DFT results

[GW (G0W0@PBE)] InCaRbP2 in P-4m2, #115, +1.2% biaxial strain parallel to (001): calculated Eg = 1.5 eV
[PBE+U] Ag2ZnV2F14 in C2/m: unit-cell parameter a = 8.830 Å, length of lattice vector b = 6.497 Å, cell length c = 9.065 Å, conventional-cell β = 90.90 degrees
[SevenNet-l3i5 (machine-learned potential)] NaAlSi in P4/nmm: G_VRH = 14.52 GPa, VRH Young's modulus = 37.89 GPa, elastic constant C11 = 59.64 GPa, elastic constant C12 = 18.50 GPa, elastic constant C13 = 20.20 GPa, elastic constant C33 = 54.40 GPa
[LDA] Mn in P4_132, #213: electronic DOS in a window of about ±0.4 eV centered on the Fermi energy = 1.466 states/eV per atom
[PBEsol] wurtzite AlAs in P63mc, -3.6% uniaxial strain along [11-20], other dimensions held: ⟨dNN⟩ = 2.421 Å, minimum first-shell distance around As = 2.421 Å, maximum distance from As to its first-shell neighbors = 2.447 Å
[PBEsol+U] LiInO in P4/mmm, #123 (remark: doubtful): electronic DOS in a window of about ±0.4 eV centered on the Fermi energy = 0.161 states/eV per atom
[PBE+D3(BJ)] 1T-HfSe2, +4.5% shear deformation between [11-20] and [0001]: ⟨dNN⟩ = 2.662 Å, minimum first-shell distance around Se = 2.662 Å, maximum distance from Se to its first-shell neighbors = 2.668 Å
[GFN1-xTB (tight binding)] hcp Pd in P6_3/mmc, #194: average volume per atom = 16 Å³/atom [experiment: Pd (Fm-3m): volume = 14.71 Å³/atom (diffraction)]
[LAK] B2 AlCo: electronic DOS in a window of about ±0.2 eV centered on the Fermi energy = 0.326 states/eV per atom, average vF = 2.801 10⁵ m/s
[r2SCAN] NbTaO4 in Pmmm, #47, P = 6 GPa: unit-cell parameter a = 2.857 Å, length of lattice vector b = 6.957 Å, cell length c = 6.963 Å, theoretical density = 8.108 g/cm³, ⟨dNN⟩ = 1.988 Å, minimum first-shell distance around O = 1.965 Å
[r2SCAN] GaBiTe2H2 in Pmm2, #25: electronic DOS in a window of about ±0.2 eV centered on the Fermi energy = 0.250 states/eV per atom
[SCAN] CsCl-type AlRu, lattice fixed to that of RuGa: electronic DOS in a window of about ±0.2 eV centered on the Fermi energy = 0.758 states/eV per atom, average vF = 5.808 10⁵ m/s
[PET-OMAD-S (machine-learned potential)] AlZnAg6 in P4/mmm, #123: incompressibility = 111 GPa
[PBE+D3(BJ)] WReMoNbS8 in Pmm2, #25: average volume per atom = 17 Å³/atom
[PBE] tetragonal CuMnAs in P4/nmm, +3% biaxial strain in the (001) plane: ε⊥ (normal to the (001) plane) = -2.056 %
[revPBE+D3(BJ)] Sn2Ba3Te7 in I4/mmm, #139, P = 2 GPa (remark: doubtful): electronic DOS in a window of about ±0.4 eV centered on the Fermi energy = 0.315 states/eV per atom
[r2SCAN] InS, 2D form, in-plane strain: +0.5%, biaxial: ⟨dNN⟩ = 2.532 Å, z_max − z_min of the atomic positions = 3.077 Å, minimum first-shell distance around S = 2.532 Å, maximum distance from S to its first-shell neighbors = 2.583 Å
[MEAM (force field)] Cu4Ni in C2/m, #12: average volume per atom = 12 Å³/atom
[PBEsol] ThAsSe in P4/nmm, #129: lowest ω_opt(Γ) (< 0 if imaginary) = 59.11 cm^-1
[LDA] VMoSeTe3 in P3m1, #156 (remark: doubtful: it includes the strain energy of another functional's geometry): ΔHf = -0.4 eV per atom
[r2SCAN] AlPd in R-3m, #166: theoretical density = 7.576 g/cm³, ⟨dNN⟩ = 2.623 Å, unit-cell parameter a = 2.887 Å, cell length c = 12.15 Å, Pd-site bond length averaged over the 6 nearest neighbours = 2.623 Å [experiment: AlPd (rhombohedral, R-3): density = 7.75 g/cm³ (298 K, X-ray density, X-ray diffraction)]
[MACE-MPA-0 (machine-learned potential)] GaAs: G_VRH = 33.22 GPa, VRH Young's modulus = 85.07 GPa, E − EWZ = 0.04 meV atom⁻¹ [experiment: shear modulus = 46.6 GPa, Young's modulus = 117 GPa]
[PBEsol] MoS2, 2D form (remark: without LO-TO splitting): highest-frequency Γ mode without LO–TO splitting = 473 cm^-1
[r2SCAN] Ge2Sb2Te5 in Cm (remark: doubtful: it includes the strain energy of another functional's geometry): ΔHf = 0.0 eV per atom [experiment: Ge2Sb2Te5 (layered tetradymite-like, P-3m1): formation enthalpy = -0.1107 eV/atom (298 K, silver-saturated, extrapolated from 455-505 K, EMF of galvanic cells)]